DFT results

In the lab, NaYF4 (alloy, P-6) shows a formation enthalpy of -2311 kJ/mol (298 K, oxide melt solution calorimetry). With DFT-r2SCAN, we obtain for NaYF4 (P3) a formation energy from the elements of -4.01 eV/atom. With r2SCAN+U, we obtain for KFeBO4 (P21/c) a computed VBM–CBM gap of 2.64 eV.